orthorhombic CaW$_{2}$O$_{6}$ (Pnma) by r2SCAN (remark: the magnetic order is undecided) => largest local moment 0.18 μ_B, volume magnetization μ$_{0M}$ 0.00 T, Fermi-level spin polarization magnitude 0.00 %, energy of the lowest non-ferromagnetic order relative to the ferromagnetic state 0.0 meV per magnetic atom
rhombohedral SnV$_{6}$O$_{12}$ (R$\bar{3}$) by r2SCAN (remark: the magnetic order is undecided) => largest local moment 1.33 μ_B, volume magnetization μ$_{0M}$ 0.61 T, Fermi-level spin polarization magnitude 100 %, energy of the lowest non-ferromagnetic order relative to the ferromagnetic state 1 meV per magnetic atom
brunogeierite (iron orthogermanate) by r2SCAN+U => largest local moment 3.48 μ_B, volume magnetization μ$_{0M}$ 0.00 T, energy of the lowest non-ferromagnetic order relative to the ferromagnetic state -3 meV per magnetic atom [experiment: ordered moment = 3 μB (for Fe, give or take 0.1, in a non-coplanar order with six propagation vectors, by neutron diffraction, on a single crystal)]
monoclinic AgW$_{23}$N$_{48}$ (C2) by r2SCAN (remark: the magnetic order is undecided) => largest local moment 0.33 μ_B, volume magnetization μ$_{0M}$ 0.02 T, Fermi-level spin polarization magnitude 90 %, energy of the lowest non-ferromagnetic order relative to the ferromagnetic state 0.0 meV per magnetic atom
triclinic Y$_{11}$OsF$_{36}$ (P1) by r2SCAN => largest local moment 3.16 μ_B, volume magnetization μ$_{0M}$ 0.00 T, energy of the lowest non-ferromagnetic order relative to the ferromagnetic state -1 meV per magnetic atom
CsV2Br6 (P-31m) by r2SCAN+rVV10 (remark: the magnetic order is undecided) => largest local moment 2.24 μ_B
monoclinic K$_{2}$Na$_{2}$Gd$_{4}$Nb$_{2}$O$_{13}$ (C2/c) by r2SCAN (remark: the magnetic order is undecided) => largest local moment 6.87 μ_B, volume magnetization μ$_{0M}$ 0.00 T, energy of the lowest non-ferromagnetic order relative to the ferromagnetic state -2 meV per magnetic atom
tetragonal Hf$_{2}$VTe$_{2}$ (I4/mmm) by r2SCAN+rVV10 => largest local moment 1.71 μ_B, volume magnetization μ$_{0M}$ 0.00 T, Fermi-level spin polarization magnitude 0.00 %, energy of the lowest non-ferromagnetic order relative to the ferromagnetic state -9 meV per magnetic atom
V2B2O5 (P-1) by r2SCAN+U => largest local moment 2.25 μ_B, volume magnetization μ$_{0M}$ 0.00 T, energy of the lowest non-ferromagnetic order relative to the ferromagnetic state -67.5 meV per magnetic atom
monoclinic Sr$_{4}$V$_{4}$O$_{11}$ (Pm) by r2SCAN => largest local moment 1.09 μ_B, volume magnetization μ$_{0M}$ 0.00 T, energy of the lowest non-ferromagnetic order relative to the ferromagnetic state -6 meV per magnetic atom
rhombohedral YTi$_{2}$Fe$_{9}$ (R$\bar{3}$m) by r2SCAN => largest local moment 2.67 μ_B, volume magnetization μ$_{0M}$ 1.23 T, Fermi-level spin polarization magnitude 32 %
triclinic Cs$_{24}$Cr$_{7}$O$_{24}$(AsO$_{4}$) (P1) by r2SCAN (remark: the magnetic order is undecided) => largest local moment 2.05 μ_B, volume magnetization μ$_{0M}$ 0.02 T, energy of the lowest non-ferromagnetic order relative to the ferromagnetic state -39 meV per magnetic atom